Simulation summary

OsThSi (P4/nmm) by r2SCAN -> theoretical E<sub>g</sub> 0.00 eV
Zn-doped CuAlS<sub>2</sub> (10^18.5 cm⁻³) grown at 600 °C with an anion share of 0.7 and a Cu share of 0.6 by our DFT code (r2SCAN) -> log10 of the solubility limit in cm⁻³ 20.38, supersaturation (μ − μ<sub>sat</sub>) -0.415 eV
SiO2: α-quartz with 1 C, 1 Na and 1 O added, in charge state +1, structure f7f709 by r2SCAN -> energy relative to the initial configuration -0.19 eV
Sb dopant in Al<sub>11</sub>Ga<sub>25</sub>N<sub>36</sub> by VASP (PBE+U) -> defect level position above E<sub>v</sub> 1.030 eV, temperature of the DLTS peak maximum 617 K, E<sub>em</sub> 2.57 eV, radiative electron trapping coefficient 2.64 10⁻¹³ cm³/s
IrNa<sub>3</sub>Cl<sub>6</sub> (P-31c) by r2SCAN -> theoretical E<sub>g</sub> 2.55 eV
Li5AlO4 (Pmmn) by r2SCAN -> net magnetic moment μ 0.00 μB per atom
Al<sub>8</sub>Co<sub>7</sub> (P4/m) by BEEF-vdW -> heat of formation -0.53 eV per atom
Zn<sub>2</sub>Ni<sub>4</sub>Ca (P4<sub>2</sub>/mnm), point defect H<sub>i</sub> by r2SCAN -> E<sub>bind</sub> (single H interstitial) 0.51 eV, excess volume of the cell with one added H atom over the pristine cell 1.8 Å^3, change in total magnetic moment of the cell on adding one H atom 0.00 μ_B
GaN: the GaN(10−10) surface with 1 Mg and 1 O added, structure 1b112e by our DFT code (PBEsol) -> energy relative to the initial configuration 0.33 eV
BiICl<sub>2</sub> (C2/m) by optB86b-vdW -> heat of formation -0.91 eV per atom
BiLiOCl<sub>2</sub> (P4/nmm) by r2SCAN+rVV10 -> net magnetic moment μ 0.00 μB per atom
YWN3 (Cc) by r2SCAN -> compression modulus 173 GPa
Co<sub>2</sub>LiGe (Fm-3m) by r2SCAN -> crystal density 7.61 g/cc, decomposition energy ΔE<sub>d</sub> (compound minus competing phases) 95 meV per atom, cohesion energy 3.80 eV per atom, DOS at E<sub>F</sub> 0.33 per eV per atom
CdRh<sub>2</sub>Ge (P4/mmm) by r2SCAN -> heat of formation -0.41 eV per atom
Mg<sub>3</sub>Li<sub>2</sub>S<sub>4</sub> (R-3m) by r2SCAN -> net magnetic moment μ 0.00 μB per atom
Pb<sub>3</sub>Br<sub>2</sub>F<sub>4</sub> (P-3m1) by HSE06+D3 -> theoretical E<sub>g</sub> 4.18 eV
HfHg2B (P-3m1), (0001) surface by r2SCAN -> workfunction 4.59 eV
⅔ NC + ⅓ P on the C face of 3C-SiC(111) at +3% strain by VASP (HSE06) -> ionisation energy 10.3 eV, χ 8.20 eV
molybdomenite (PbSeO<sub>3</sub>) by vdW-DF3-opt2 -> atomic volume 15.9 Å³/atom; vs experiment: volume 15.93 Å³/atom (diffraction)
orthorhombic Ni<sub>2</sub>Si(101), no spin by r2SCAN -> surface energy σ 2.04 J/m²
OsThSi<sub>3</sub> (I4mm) by r2SCAN -> heat of formation -0.69 eV per atom
Br|Si1Ge3Si1|Br at +2% strain with 15×10¹² electrons per cm² by Quantum ESPRESSO (PBE, charged gate) -> Stark-effect gap shift ΔE<sub>g</sub> -32 meV, V<sub>g</sub> 1.02 V, capacitance equivalent thickness 1.61 nm
Si(001) slab with an additional 2 P and 2 H (model 852613) by our DFT code (PBEsol) -> energy relative to the initial configuration -3.11 eV
KGeIO<sub>6</sub> (P312) by r2SCAN -> atomic volume 14.7 Å³/atom
Si with 25% Ge, doped with 10^16.7 cm⁻³ Al and 10^17 cm⁻³ C, grown at 600 °C with 10^−1 bar of hydrogen, annealed at 300 °C by VASP (PBEsol with hybrid band edges) -> log10 p (cm^-3) 16.69, supersaturation (μ − μ<sub>sat</sub>) 1.11 eV
PdScAs (P4/nmm) by r2SCAN+rVV10 -> theoretical E<sub>g</sub> 0.00 eV
YOBr (P4/nmm) by r2SCAN+D4 -> crystal density 5.00 g/cc, decomposition energy ΔE<sub>d</sub> (compound minus competing phases) -98 meV per atom
SnCuCsF<sub>6</sub> (I-4m2) by r2SCAN -> net magnetic moment μ 0.00 μB per atom
CaBeO2 (I-42d), compare: mixture by PBEsol -> volume calculated with the PBEsol functional 10.02 Å³/atom, PBEsol formation energy -2.755 eV per atom
crystal of MoSe<sub>2</sub> grown at anion share 0.6 and a temperature of 1100 °C, with niobium doping of 10^20.7 per cm³ by VASP (PBEsol with hybrid band edges) (remark: in holes, at the solubility limit) -> log₁₀ of the upper limit on doping in cm⁻³ 20.77
AlAu<sub>6</sub>V<sub>2</sub>C (P2/m), no spin by r2SCAN -> atomic volume 15.3 Å³/atom
ZrSBr (Pmmn) by rev-vdW-DF2 -> heat of formation -1.62 eV per atom